| crystal | symmetry | system | method | remark | volume [Å³ per atom] | experiment |
|---|---|---|---|---|---|---|
| PbO2 | Pnma | - | r2SCAN meta-GGA | - | 13.3 | PbO2 (P42/mnm): volume = 13.88 Å³/atom (diffraction) |
| CaCu2SiS4 | I-42m | - | r2SCAN+D3(BJ)-ATM | - | 19.2 | - |
| CsTlGeCl5Br | Imm2 | - | SevenNet-0 (machine-learned potential) | - | 32.6 | - |
| ZnTe | P6_422 | +0.75% [0001] uniaxial strain | DFT (PBEsol) | - | 25.2 | unstrained ZnTe (F-43m): volume = 28.22 Å³/atom (diffraction) |
| CuInSn | F-43m | - | PET-OMat-S (machine-learned potential) | - | 22.0 | - |
| Cu2HgGeS3Te | Cm | - | r2SCAN meta-GGA | - | 21.9 | - |
| NiO | R-3m | - | r2SCAN meta-GGA | - | 9.0 | NiO (Fm-3m): volume = 9.12 Å³/atom (diffraction) |
| CuAl3 | C2/c | - | HSE06 hybrid DFT | - | 15.1 | - |
| HfTi3 | Cmcm | - | r2SCAN+SOC | - | 18.6 | - |
| Al2Si2SO5 | Cm | - | LAK | - | 11.8 | - |
| TaPt8 | I4/mmm | +1.6% [100] uniaxial strain | DFT (PBEsol) | - | 15.2 | - |
| AlSb | P4_2/mnm | -1.5% [110] uniaxial strain | r2SCAN meta-GGA | - | 30.9 | unstrained AlSb (F-43m): volume = 28.86 Å³/atom (diffraction) |
| HfTiBS | R3m | - | vdW-DF3-opt1 | - | 14.3 | - |
| Na2YScSe3S | Pm | - | DFT (PBEsol) | - | 23.0 | - |
| TiMoSi3C5 | P3m1 | under biaxial strain of +2% in the (0001) plane | vdW-DF3-opt2 | - | 11.8 | - |
| Mo3In | P4/mmm | - | PET-MAD-S 1.6 (machine-learned potential) | doubtful: it relaxed to a cell whose proportions differ from the given one's by over 8% | 17.0 | - |
| RhPtAl2 | Pmmm | - | DFT (PBEsol) | - | 13.7 | - |
| Pb3Bi2S6 | R-3m | - | r2SCAN+rVV10 | - | 26.1 | Pb3Bi2S6 (Cmcm): volume = 25.89 Å³/atom (diffraction) |
| SnGeO4 | I-4m2 | at 15 GPa | DFT (PBEsol) | - | 11.3 | - |
| K2ZnZrS4 | P2/m | - | DFT (PBEsol) | - | 22.2 | - |
| Ti2Ag | I4/mmm | -1.5% [001] uniaxial strain | r2SCAN meta-GGA | - | 17.0 | - |
| LiLa2AuO2Se2 | P-4m2 | under biaxial strain of +0.8% in the (001) plane | vdW-DF-C09 | - | 19.1 | - |
| In2B2AsSb3 | Pmm2 | - | r2SCAN meta-GGA | - | 24.5 | - |
| Nb4Au | Fmmm | - | DFT (PBEsol) | - | 17.3 | - |
| NaClF2 | P63/mmc | - | HSE06 hybrid DFT | - | 17.2 | - |
| Ba2HfOS3 | Immm | - | AM05 | - | 23.6 | - |
| MnIrCoGe | F-43m | at 9 GPa | r2SCAN meta-GGA | - | 12.5 | - |
| Ta10MoW | C2/m | +0.75% biaxial strain in the (001) plane | r2SCAN meta-GGA | - | 17.7 | - |
| Ga2B2AsPSb2 | C2 | - | B3PW91 | - | 19.6 | - |
| HfSn3Se8 | P-3m1 | - | DFT-LDA | - | 24.4 | - |
| SrCa2In3Bi6 | C2/m | - | DFT (PBEsol) | - | 28.9 | - |
| LiO2Cl | C2/c | - | MACE-MPA-0 (machine-learned potential) | - | 12.6 | LiO2Cl (P42/ncm): volume = 14.35 Å³/atom (293 K, diffraction) |